KMn2F6 in Ima2 by r2SCAN+U => theoretical lowest direct bandgap 0.69 eV
NaKS in Pnma, no. 62 by HSEsol => theoretical lowest direct bandgap 3.61 eV, density 2.14 g/cm3, decomposition energy ΔEd (compound minus competing phases) -23 meV atom⁻¹
double perovskite MgPb₂TeO₆ in R3̄, no. 148 by HSE06 => theoretical lowest direct bandgap 4.34 eV
MgV2O6 in I4/mmm by PBEsol => theoretical lowest direct bandgap 3.02 eV
AgLi₂AsSe₄ in I4̄2m, no. 121 by HSE06 => theoretical lowest direct bandgap 1.99 eV
Fe₅Y₃O₁₂ in C2, no. 5 by r2SCAN+U => theoretical lowest direct bandgap 1.88 eV; vs expt.: Fe5Y3O12 (Ia-3d): band gap = 3.0 eV
SrGeN₂ in P2₁/c, no. 14 by PBE => theoretical lowest direct bandgap 2.57 eV
WHfBaO₆ in P312, no. 149 by HSE06 => theoretical lowest direct bandgap 4.85 eV
ThBiRaFrO₆ in F4̄3m, no. 216 by HSE06 => theoretical lowest direct bandgap 3.15 eV
LuLiO₂ in C2/c, no. 15 by HSE06 => theoretical lowest direct bandgap 6.01 eV
Zr₂HfO₅Te in Pmmn, no. 59 by HSE06 => theoretical lowest direct bandgap 1.74 eV
CoCs₂O₃ in Cmcm, no. 63 by r2SCAN+rVV10 => theoretical lowest direct bandgap 1.27 eV
tetragonal YOCl in P4/nmm, no. 129 by HSE06 => theoretical lowest direct bandgap 6.45 eV
K4MgH6 in R-3c by r2SCAN+rVV10 => theoretical lowest direct bandgap 3.33 eV
CdLa₃NaO₆ in R3̄c, no. 167 by r2SCANh => theoretical lowest direct bandgap 4.09 eV, density 6.92 g/cm3, decomposition energy ΔEd (compound minus competing phases) 56 meV atom⁻¹
Ta₂BaCsS₆ in P6̄, no. 174 by HSE06 => theoretical lowest direct bandgap 0.89 eV
KNbS2 in P63/mmc by PBE => theoretical lowest direct bandgap 1.19 eV
Ba10N5IBr4 in R-3m by HSE06 => theoretical lowest direct bandgap 1.91 eV
ThNBr in P4/nmm by HSE06+D3 => theoretical lowest direct bandgap 3.65 eV, density 8.95 g/cm3, decomposition energy ΔEd (compound minus competing phases) -336 meV atom⁻¹
Cs₃SeF in Pm3̄m, no. 221 by HSE06 => theoretical lowest direct bandgap 3.01 eV
KCuZrS3 in Cmcm by HSE06 => theoretical lowest direct bandgap 1.51 eV; vs expt.: optical gap = 1.4 eV (at an unstated temperature, by diffuse reflectance, on a powder)
WCd₂MgO₆ in C2, no. 5 by r2SCANh => theoretical lowest direct bandgap 3.59 eV, density 6.83 g/cm3, decomposition energy ΔEd (compound minus competing phases) 107 meV atom⁻¹
LiInW2O8 in C2/c by HSE06 => theoretical lowest direct bandgap 4.86 eV, density 7.36 g/cm3, decomposition energy ΔEd (compound minus competing phases) 6 meV atom⁻¹; vs expt.: density = 7.31 g/cm³ (single crystal)
SrAl₂O₇B₂ in R3̄c, no. 167 by HSE06 => theoretical lowest direct bandgap 6.42 eV, density 2.73 g/cm3, decomposition energy ΔEd (compound minus competing phases) 3 meV atom⁻¹